According to DFT (r2SCAN), monoclinic Pt$_{2}$SnSr$_{2}$ (C2/c) has a computed E$_{g}$ of 0.00 eV.
At the HSE06+D3 level, rhombohedral Bi$_{2}$OSe$_{2}$ (R-3m) shows a computed direct band gap of 0.40 eV, a computed band gap with SOC of 0.14 eV, a mass per unit volume of 8.62 g/cm^3 and a formation energy with respect to competing phases of 207 meV/atom.
According to r²SCAN+rVV10, hexagonal Au$_{5}$Sr (P6/mmm) has an elongation ratio of the Wulff shape of 1.11, a Wulff shape flatness of 1, a Wulff area fraction of the main facet family of 27 %, a weighted surface energy of the Wulff shape of 1.103 J/m², a ΔE$_{f}$ (5 nm particle) of -0.278 eV/atom and an equilibrium morphology sphericity of 0.98.
At the hybrid DFT (HSE06) level, monoclinic BaO$_{6}$Se$_{2}$Zn (P2$_{1}$/c) shows a computed E$_{g}$ of 5.12 eV. In the lab, BaO6Se2Zn (monoclinic) shows an optical gap of 3.8 eV.
At the r²SCAN+rVV10 level, rhombohedral Al$_{2}$Mg$_{6}$Sr (R-3m) shows a mass per unit volume of 2.07 g/cm^3, a formation energy with respect to competing phases of 151 meV/atom, a cohesive energy (E$_{coh}$) of 2.21 eV/atom and a Fermi-level density of states of 0.32 per eV per atom.
At the G0W0@r²SCAN level, orthorhombic N$_{3}$TaZn$_{2}$ (Cmc2$_{1}$) shows a computed G0W0 band gap of 3.64 eV. When N3TaZn2 (alloy, P63mc) is measured, the band gap is 2.4 eV (film, UV-Vis absorption).
At the hybrid DFT (HSE06) level, monoclinic FeO$_{32}$Y$_{15}$ (Cm) shows a computed E$_{g}$ of 3.81 eV.
According to DFT (r2SCAN), tetragonal AgInTm$_{2}$ (P4/mmm) has a volume per atom of 23.9 Å³ per atom.
According to DFT (r2SCAN), the (012) surface plane of monoclinic AsCa$_{2}$NZn (P2$_{1}$/m) has a surface energy per unit area of 0.74 J/m².
At the r²SCAN+U level, the neutral nickel vacancy in BaNiTeO6 (P312, no. 149) (Ni-rich chemical potentials) shows a ΔE$_{f}$ of 6.22 eV.
At the DFT (PBEsol) level, Er3CuAl3Ge2 (P-62m, hexagonal) shows a volume per atom of 18.6 Å³ per atom.
At the DFT (r2SCAN) level, the (10-10) surface plane of hexagonal AlFe$_{2}$Tm (P6$_{3}$/mmc) shows an E$_{vac}$ − E$_{F}$ of 3.48 eV.
According to DFT (r2SCAN), cubic B$_{6}$Co$_{21}$Ga$_{2}$ (Fm-3m) has a maximum on-site magnetic moment of 2.09 μ_B, a volume magnetization μ$_{0M}$ of 1.08 T, a magnitude of the spin polarisation P at the Fermi energy of 59 % and an energy gain of the FM state over the most stable alternative spin configuration of 26 meV per magnetic atom.
According to hybrid DFT (HSE06), orthorhombic GaIn$_{2}$N$_{3}$ (Cmc2$_{1}$) has a computed E$_{g}$ of 1.35 eV.
According to DFT (r2SCAN), interstitial He in MgHf3N4 (Pm-3m) has a binding energy (BE) of one additional He atom of -4.07 eV, a volume occupied by a single inserted He atom of 5.1 Å³ and a net cell magnetic moment change ΔM for one added He atom of 0.00 μ_B.
At the r²SCAN+U level, the (001) surface plane of tetragonal Mg$_{7}$NiO$_{8}$ (P4/mmm) shows a surface energy per unit area of 1.07 J/m².
According to DFT (r2SCAN), a neutral missing strontium atom in orthorhombic AgSn$_{2}$Sr$_{3}$ (Pnma) (Sr-rich) has a ΔE$_{f}$ of 2.82 eV.
According to DFT (r2SCAN), monoclinic Co$_{3}$Si$_{5}$Y$_{2}$ (C2/c) has a mass per unit volume of 5.62 g/cm^3, a formation energy with respect to competing phases of -8 meV/atom, a cohesive energy (E$_{coh}$) of 5.28 eV/atom and a Fermi-level density of states of 0.39 per eV per atom.
According to DFT (r2SCAN), orthorhombic As$_{2}$BaPt (Cmcm) has a volume per atom of 26.7 Å³ per atom.
At the hybrid DFT (HSE06) level, tetragonal HgMg$_{14}$O$_{16}$Zn (P4/mmm) shows a net spin moment of 0.00 μ_B/atom.
At the r²SCAN+rVV10 level, monoclinic Cu$_{2}$SnTe$_{3}$ (Cc) shows a volume per atom of 28.2 Å³ per atom.
At the DFT (r2SCAN) level, Nb2MnFe3 (P63/mmc) shows a maximum on-site magnetic moment of 2.79 μ_B, a volume magnetization μ$_{0M}$ of 0.30 T, a magnitude of the spin polarisation P at the Fermi energy of 5 % and an energy gain of the FM state over the most stable alternative spin configuration of -48 meV per magnetic atom.
At the r²SCAN+rVV10 level, the (010) surface plane of triclinic BiO$_{5}$SrV (P-1) shows a surface energy per unit area of 0.74 J/m².
According to r²SCAN+rVV10, MgHg4S5 (I-4m2) has a mass per unit volume of 6.57 g/cm^3, a formation energy with respect to competing phases of 50 meV/atom and a cohesive energy (E$_{coh}$) of 2.50 eV/atom.